Calculated properties

niobium nickel arsenide (Nb4NiAs) (P4/mcc), (101) slab, 5.8 Å thick film / PBEsol / γ_surf: 2.29 J m-2
BaMgGe (Pnma) / r2SCAN / volume per atom: 28.4 Å3/atom; vs measured: BaMgGe (P4/nmm): volume = 28.42 Å³/atom (diffraction)
manganese phosphide (Mn3P), (001) thin film, film thickness ~9 Å / PBEsol+DMFT (remark: not the ground state) / maximum dynamically screened moment of a d shell in the paramagnetic state: 3.309 μ_B / largest instantaneous d-electron local moment: 3.517 μ_B
Pd3In intermetallic (P63/mmc) / r2SCAN / density of states N(E) averaged over approximately EF ± 0.2 eV: 0.677 states/eV per atom
Sc4MoAl3 intermetallic (I4/mmm), Ti-for-Sc substitution (Ti_Sc), dopant: Ti, 12.5% / r2SCAN (remark: doubtful: the average over energy may be far from the value at the Fermi level itself, and can even change the other way) / density of states N(E) averaged over approximately EF ± 0.4 eV: 0.471 states/eV per atom
Zr2BTe (P63/mmc), neutral vacant Te site (Va_Te), 32 atoms per supercell, pure elements as reference / LDA (remark: doubtful: it includes the strain energy of another functional's geometry) / defect formation energy: 3.83 eV
lanthanum yttrium nitride (LaY5N6) (C2/m) / r2SCAN+rVV10 / reciprocal of the direction-averaged inverse hole effective mass: 0.420 m0
FeCo2PtNi4 intermetallic (Pmmm), neutral vacant Co site (Va_Co), 32-site supercell / r2SCAN+rVV10 / density of states N(E) averaged over approximately EF ± 0.4 eV: 0.757 states/eV per atom / spin polarization near the Fermi level: -62.82 % / total spin moment per cell: 38.73 μ_B / maximum atom-resolved spin moment: 3.138 μ_B
potassium silver vanadium oxide (KAg2VO4) (I-42m) / r2SCAN+D3(BJ)-ATM / volume per atom: 15.0 Å3/atom
SrNiGa3 intermetallic (I4mm), (100) slab, 6.4 Å thick film / r2SCAN / γ_surf: 1.01 J m-2
LaAg2Sn2 (I4/mmm), (100) surface, 4.5 Å film / LDA (remark: doubtful: it includes the strain energy of another functional's geometry) / γ_surf: 1.08 J m-2
InGa5AlSb7 (Cm), neutral Ga vacancy (site 3 of 5), 42-atom cell / r2SCAN (remark: doubtful) / total spin moment per cell: 0.999 μ_B
TaW3Mo3N7 (Cm), neutral Mo vacancy (site 3 of 3), 42-atom cell / r2SCAN / mean outward relaxation of the nearest neighbours around the defect: 0.031 angstrom / largest displacement magnitude among host-lattice atoms: 0.125 angstrom
manganese cobalt bismuth sulfide (Mn2CoBi3S6) (C2/m) / HSE06 / calculated energy band gap: 0.00 eV
zirconium aluminum sulfide (Zr3AlS) (Cmcm), neutral Al antisite on the Zr site (Al_Zr) (15-fold site), 30 atoms per supercell, pure elements as reference / optB88-vdW (remark: doubtful: it includes the strain energy of another functional's geometry) / defect formation energy: 1.56 eV
SrHfZr2N4 (R3m), Ti substituting for Zr (site 2 of 2), 1 in 8 / r2SCAN / density of states N(E) averaged over approximately EF ± 0.4 eV: 0.247 states/eV per atom
ScRuPtSn intermetallic (I-4m2), neutral Ru antisite on the Sc site (Ru_Sc), 32-site supercell / r2SCAN / mean outward relaxation of the nearest neighbours around the defect: -0.051 angstrom / largest displacement magnitude among host-lattice atoms: 0.110 angstrom
beryllium hafnium silicide (BeHfSi) (P63/mmc), (11-20) slab, 5.5 Å thick film / HISS / workfunction: 4.33 eV
CGe3 (Pmmn) / MACE-MPA-0 (machine-learned potential) (remark: doubtful: it relaxed to a cell whose proportions differ from the given one's by over 8%) / bulk elastic modulus: 121 GPa
Au2CuAgIn4Te8 (Amm2) / PBEsol+D3(BJ) (remark: doubtful: it includes the strain energy of another functional's geometry) / mixing energy relative to AuCuIn2Te4 and AuAgIn2Te4 in the I-42m structure: 2.248 meV/atom
TaNb6 intermetallic (I4/mmm), (100) slab, 8.2 Å thick film / HISS (remark: doubtful: it includes the strain energy of another functional's geometry) / γ_surf: 2.47 J m-2
Zr3InC (Pm-3m) / PBEsol / density of states N(E) averaged over approximately EF ± 0.4 eV: 0.528 states/eV per atom
HfTaSe3Te (P3m1), I-for-Te substitution (I_Te), substitution level 1/4 / r2SCAN+D3(BJ) / density of states N(E) averaged over approximately EF ± 0.4 eV: 0.325 states/eV per atom
WMo2Ge3Si3 (Cm), Mn-for-Mo substitution (Mn_Mo) (next to 6 Ge and 4 Si), substitution level 1/6 / PBEsol / density of states N(E) averaged over approximately EF ± 0.4 eV: 0.219 states/eV per atom / spin polarization near the Fermi level: 13.66 % / total spin moment per cell: 0.825 μ_B / maximum atom-resolved spin moment: 0.907 μ_B
Ti2Ag (I4/mmm), Ta substituting for Ag, 1 in 9 / PBEsol / density of states N(E) averaged over approximately EF ± 0.4 eV: 0.842 states/eV per atom
Rh2Au3Zn4 intermetallic (P-3m1) / r2SCAN+D3(BJ)+SOC / density of states N(E) averaged over approximately EF ± 0.2 eV: 0.250 states/eV per atom
platinum titanium silicide (Pt4TiSi3) (Cmm2) / HSE06 (remark: doubtful: it includes the strain energy of another functional's geometry) / formation energy per atom: -0.71 eV/atom
ordered MgSe0.25Te0.75 (R3m), Bi-for-Se substitution (Bi_Se), substitution level 1/4 / PBEsol / ΔE_sub: 3.18 eV
ordered GaAs0.625Sb0.375 (Pmm2), neutral As antisite on the Ga site (As_Ga) (site 1 of 6), 32-site supercell / B3LYP / calculated HOMO-LUMO energy gap ΔEHL: 0.000 eV
beta-Cu3V2O8, Ag-for-Cu substitution (Ag_Cu) (site 2 of 2), substitution level 1/6 / r2SCAN+rVV10 (remark: not the ground state) / calculated widest gap in the density of states around EF: 0.706 eV / calculated HOMO-LUMO energy gap ΔEHL: 0.283 eV; vs measured: Cu3V2O8 (phase not stated): band gap = 2.0 eV (n-type, approximate)
scandium germanide (ScGe3) (Cmcm), (001) slab, 7.6 Å thick film / r2SCAN / density of states N(E) averaged over approximately EF ± 0.2 eV: 0.352 states/eV per atom
Nb4V2Mo3 (P-3m1), (11-20) surface, 9.0 Å film / r2SCAN / γ_surf: 2.56 J m-2